Computed values

Crystal & Space group & Case & Theory & Remark & Result & experiment \\
\hline
bismuth telluride (Bi$_2$Te$_3$) & P-3m1 & ε$_{biax}$ = +1% in the (0001) plane & HSE06+D3 & - & unit cell dimension a 4.408 angstrom; lattice parameter c 10.70 angstrom; density ρ 7.384 g/cc; mean distance to the closest neighbouring atom 3.091 angstrom; shortest Te nearest-neighbour distance 3.051 angstrom; maximum distance from Te to its first-shell neighbors 3.251 angstrom & unstrained Bi2Te3 (tellurobismuthite, R-3m): density 7.642 g/cm³ (natural mineral, Dahlonega) \\
CuIn$_2$Bi intermetallic & R3m & ε$_{biax}$ = +1.2% in the (0001) plane & DFT-r2SCAN & - & unit cell dimension a 4.438 angstrom; lattice parameter c 17.60 angstrom; density ρ 8.333 g/cc; mean distance to the closest neighbouring atom 2.752 angstrom; shortest Bi nearest-neighbour distance 2.769 angstrom; maximum distance from Bi to its first-shell neighbors 3.231 angstrom & - \\
copper chromium gallium oxide (Cu$_2$CrGaO$_4$) & P-3m1 & ↑↑ spin arrangement & DFT-PBEsol & - & unit cell dimension a 2.969 angstrom; lattice parameter c 11.37 angstrom; density ρ 5.985 g/cc; mean distance to the closest neighbouring atom 1.873 angstrom & - \\
CuZn2GaTe4 & I-42m & - & DFT-r2SCAN & - & unit cell dimension a 6.075 angstrom; lattice parameter c 12.12 angstrom; density ρ 5.753 g/cc; mean distance to the closest neighbouring atom 2.604 angstrom & - \\
Ti$_4$CoCu intermetallic & P4/mmm & ε$_{biax}$ = -0.5% in the (110) plane & DFT-PBEsol & - & unit cell dimension a 2.927 angstrom; lattice parameter c 9.971 angstrom; density ρ 6.101 g/cc; mean distance to the closest neighbouring atom 2.597 angstrom; shortest Co nearest-neighbour distance 2.535 angstrom; maximum distance from Co to its first-shell neighbors 2.552 angstrom & - \\
scandium indium nitride (Sc$_4$In$_3$N$_7$) & I4mm & - & DFT-HSE06 & - & unit cell dimension a 3.223 angstrom; lattice parameter c 32.04 angstrom; density ρ 6.212 g/cc; mean distance to the closest neighbouring atom 2.254 angstrom & - \\
NbFeIrNi intermetallic & Pmmm & ε$_{biax}$ = -1.5% in the (001) plane & DFT-PBEsol & - & unit cell dimension a 3.635 angstrom; cell parameter along the b axis 3.666 angstrom; lattice parameter c 3.832 angstrom; density ρ 12.99 g/cc; mean distance to the closest neighbouring atom 2.581 angstrom; shortest Ni nearest-neighbour distance 2.581 angstrom & - \\
scandium germanide (ScGe$_3$) & Cmcm & - & DFT-r2SCAN & - & unit cell dimension a 3.877 angstrom; cell parameter along the b axis 19.92 angstrom; lattice parameter c 3.828 angstrom; density ρ 5.905 g/cc; mean distance to the closest neighbouring atom 2.590 angstrom & - \\
Co$_2$Pt intermetallic & C2/m & ↑↑ spin arrangement & DFT-PBEsol & - & unit cell dimension a 4.529 angstrom; cell parameter along the b axis 2.615 angstrom; lattice parameter c 6.224 angstrom; density ρ 14.10 g/cc; mean distance to the closest neighbouring atom 2.468 angstrom & - \\
LaCuSO & R3m & - & DFT-PBEsol & - & unit cell dimension a 4.014 angstrom; lattice parameter c 18.95 angstrom; density ρ 4.719 g/cc; mean distance to the closest neighbouring atom 2.038 angstrom & LaCuSO (P4/nmm): density 6.14 g/cm³ (measured density) \\
TeF$_6$ & Im-3m & P = 6 GPa & HSE06+D3 & - & unit cell dimension a 5.876 angstrom; density ρ 3.954 g/cc; mean distance to the closest neighbouring atom 1.811 angstrom; average Te-site bond length (6 nearest neighbors) 1.811 angstrom & TeF6 (phase not stated) at ambient pressure: density 4.006 g/cm³ (82 K) \\
BiSbTe$_2$Se$_2$ & Cm & P = 1.5 GPa & DFT-PBEsol & doubtful: the cells may differ in a second way, such as a distortion that only some of them made, so their differences needn't come from the stated change & unit cell dimension a 14.87 angstrom; cell parameter along the b axis 4.022 angstrom; lattice parameter c 5.982 angstrom; density ρ 7.402 g/cc; mean distance to the closest neighbouring atom 2.781 angstrom; shortest Se nearest-neighbour distance 2.646 angstrom & - \\
Ta$_5$Mn$_4$Ni intermetallic & P4/mmm & P = 8 GPa & DFT-r2SCAN & - & unit cell dimension a 3.022 angstrom; lattice parameter c 15.07 angstrom; density ρ 14.27 g/cc; mean distance to the closest neighbouring atom 2.609 angstrom; shortest Ta nearest-neighbour distance 2.598 angstrom; maximum distance from Ta to its first-shell neighbors 2.627 angstrom & - \\
barium phosphide (BaP$_3$) & P2$_1$/c & - & DFT-r2SCAN & - & unit cell dimension a 6.540 angstrom; cell parameter along the b axis 7.824 angstrom; lattice parameter c 8.207 angstrom; density ρ 3.770 g/cc; mean distance to the closest neighbouring atom 2.453 angstrom; β (conventional cell) 105.0 deg & a = 6.486, b = 7.71, c = 8.172 Å (on the paper's own axes) \\
calcium indium oxide (Ca$_3$In$_2$O$_6$) & I4/mmm & - & DFT-r2SCAN & - & unit cell dimension a 4.064 angstrom; lattice parameter c 19.42 angstrom; density ρ 4.618 g/cc; mean distance to the closest neighbouring atom 2.125 angstrom; shortest O nearest-neighbour distance 2.058 angstrom; maximum distance from O to its first-shell neighbors 2.157 angstrom & - \\
bcc Fe & - & under uniaxial strain of -2.4% in the [111] direction & DFT-PBEsol & - & unit cell dimension a 2.774 angstrom; density ρ 8.691 g/cc; mean distance to the closest neighbouring atom 2.354 angstrom; shortest Fe nearest-neighbour distance 2.354 angstrom; maximum distance from Fe to its first-shell neighbors 2.419 angstrom; ⟨ε$_⊥$⟩ 0.629 % & unstrained Fe (Im-3m): a = 2.87 Å (298 K); unstrained Fe (α, bcc, Im-3m): density 7.87 g/cm³ (298 K) \\
ScCoZn intermetallic & Imma & ε$_{biax}$ = +2% in the (100) plane & DFT-r2SCAN & - & unit cell dimension a 4.916 angstrom; cell parameter along the b axis 5.271 angstrom; lattice parameter c 6.905 angstrom; density ρ 6.284 g/cc; mean distance to the closest neighbouring atom 2.602 angstrom; shortest Co nearest-neighbour distance 2.495 angstrom & - \\
Cd$_4$MgPbSe$_4$Te$_2$ & Pmm2 & P = 3 GPa & DFT-HSE06 & - & unit cell dimension a 4.418 angstrom; cell parameter along the b axis 4.343 angstrom; lattice parameter c 19.02 angstrom; density ρ 5.699 g/cc; mean distance to the closest neighbouring atom 2.656 angstrom; average Pb-site bond length (4 nearest neighbors) 2.975 angstrom & - \\
indium gallium aluminum nitride (InGa$_3$Al$_2$N$_6$) & R3 & - & DFT-r2SCAN & - & unit cell dimension a 5.579 angstrom; lattice parameter c 15.60 angstrom; density ρ 5.473 g/cc; mean distance to the closest neighbouring atom 1.928 angstrom; shortest In nearest-neighbour distance 2.120 angstrom; maximum distance from In to its first-shell neighbors 2.136 angstrom & - \\
BaZrN2 & R-3m & -0.8% biaxial strain in the (10-10) plane & DFT-r2SCAN & - & unit cell dimension a 3.421 angstrom; lattice parameter c 18.76 angstrom; density ρ 6.766 g/cc; mean distance to the closest neighbouring atom 2.405 angstrom; shortest N nearest-neighbour distance 2.280 angstrom; maximum distance from N to its first-shell neighbors 2.298 angstrom & - \\
MnFePd$_3$Ni$_3$ intermetallic & C2/m & - & DFT-PBEsol & - & unit cell dimension a 7.289 angstrom; cell parameter along the b axis 7.440 angstrom; lattice parameter c 5.194 angstrom; density ρ 10.03 g/cc; mean distance to the closest neighbouring atom 2.597 angstrom; β (conventional cell) 134.6 deg & - \\
Hg4Zn3Se2Te5 & R3m & - & DFT-r2SCAN & - & unit cell dimension a 4.423 angstrom; lattice parameter c 76.29 angstrom; density ρ 6.915 g/cc; mean distance to the closest neighbouring atom 2.659 angstrom; shortest Hg nearest-neighbour distance 2.650 angstrom; maximum distance from Hg to its first-shell neighbors 2.832 angstrom & - \\
tin platinum sulfide (Sn$_3$Pt$_2$S$_{10}$) & P-3m1 & - & r2SCAN+D3(BJ) & - & unit cell dimension a 3.611 angstrom; lattice parameter c 27.97 angstrom; density ρ 5.607 g/cc; mean distance to the closest neighbouring atom 2.493 angstrom & - \\
Fe$_3$PtPd$_2$Ni$_2$ intermetallic & Amm2 & ε$_{biax}$ = -1% in the (010) plane & DFT-PBEsol & - & unit cell dimension a 2.605 angstrom; cell parameter along the b axis 14.92 angstrom; lattice parameter c 5.140 angstrom; density ρ 11.51 g/cc; mean distance to the closest neighbouring atom 2.510 angstrom; shortest Fe nearest-neighbour distance 2.439 angstrom & - \\